Calculated properties

compound	space group	case	method	V/N [Å³ per atom]	experimental value
RhCo	R-3m	at 12 GPa	PET-OMat-S (machine-learned potential)	11.8	-
CdZn3O4	P-43m	-	MACE-MPA-0 (machine-learned potential)	13.4	-
hexagonal-diamond Ge	P63/mmc	-	DFT (LDA)	21.8	Ge (Fd-3m): volume 22.64 Å³/atom (298 K, diffraction)
CsB2C6	Amm2	-	PET-OMat-S (machine-learned potential)	15.9	-